Simulation summary

Compound & Symmetry & Case & experimental value & Theory & Result \\
\hline
pyrochlore Lu2Ge2O7 & - & - & - & DFT-r2SCAN & electronic contribution to the dielectric constant from r2SCAN 4.10 \\
chalcopyrite CuGaTe2 & - & temperature: 300 & thermal conductivity = 6.7 W/(m K) (300 K, less the electrons' part, lattice part) & DFT-HSE06 & maximum directional lattice thermal conductivity κ_lat at room temperature (BTE with HSE06 force constants) 10.25 W/m-K; orientation-averaged phonon thermal conductivity at room temperature excluding phonon-isotope scattering (BTE with the HSE06 hybrid functional) 10.05 W/m-K; τ_4ph⁻¹/τ_tot⁻¹ for heat-carrying phonons at room temperature (HSE06, Boltzmann equation) 15.4 %; phonon mean-free-path at a normalised accumulated thermal conductivity of 0.5 at room temperature (Peierls–Boltzmann equation, HSE06) 160.2 nm; a-axis lattice thermal conductivity at room temperature (BTE, HSE06) 9.69 W/m-K; lattice thermal conductivity along the b axis at room temperature from the Boltzmann transport equation with HSE06 9.69 W/m-K \\
UNi2Sn2 & I4/mmm & - & - & DFT-r2SCAN & volume 19.8 A^3/atom \\
RbSbF6 & R-3 & - & - & r2SCAN+rVV10 & ΔH_f -2.83 eV/atom \\
Ag2BeSnSe4 & I-4 & temperature: 300, grain: 20 & - & Boltzmann equation in r2SCAN+rVV10 & average κ_L at room temperature (BTE, r2SCAN) 0.67 W/m-K; lattice thermal conductivity along the least conductive direction at room temperature (BTE, r2SCAN) 0.58 W/m-K; lattice thermal conductivity anisotropy ratio κ_max/κ_min at room temperature (BTE, r2SCAN) 1.25; r2SCAN BTE mode-averaged phonon linewidth normalized by frequency at room temperature 4.80 %; coherence fraction κ_C/(κ_P + κ_C) at room temperature from r2SCAN BTE calculations 17.00 %; average lattice thermal conductivity at room temperature for a grain size of 20 nm (r2SCAN+rVV10) 0.464 W/m-K \\
LiMn6O12 & P1 & - & - & DFT-HSE06 & theoretical energy band gap 1.58 eV \\
MoGeAs & C2/m & - & - & DFT-r2SCAN & volume 16.9 A^3/atom \\
RbSnTe3 & P-1 & - & - & DFT-HSE06 & birefringence at 193 nm from the HSE06 band structure 0.357; index of refraction at λ = 193 nm (HSE06) 1.62 \\
Fe5Al6 & Immm & - & - & DFT-r2SCAN & CIELAB chroma 6; CIELAB L* 76; a* (+ red, − green) 2; CIELAB b* 6; smallest principal plasma frequency ħω_p 1.48 eV; median-to-maximum ratio of the plasma frequencies along the three principal axes 0.73 \\
Th3P4-type La3Te4 & - & - & - & DFT-r2SCAN & crystal density 6.72 g/cm³; energy above the lowest-energy combination of other phases 16 meV/atom; atomization energy per atom 4.84 eV/atom; electronic density of states at the Fermi level N(E_F) 0.93 per eV per atom \\
Ag2SnSe2S & Cmc2_1 & - & - & DFT-HSE06 & theoretical smallest direct gap 0.87 eV; theoretical band-gap energy (incl. SOC) 0.80 eV \\
CuBC4N4 & P-43m & - & - & r2SCAN+rVV10 & frequency of the lowest-lying optic mode at the zone centre 76 1/cm; max. Gamma-point phonon frequency (incl. LO/TO splitting) 2318 1/cm \\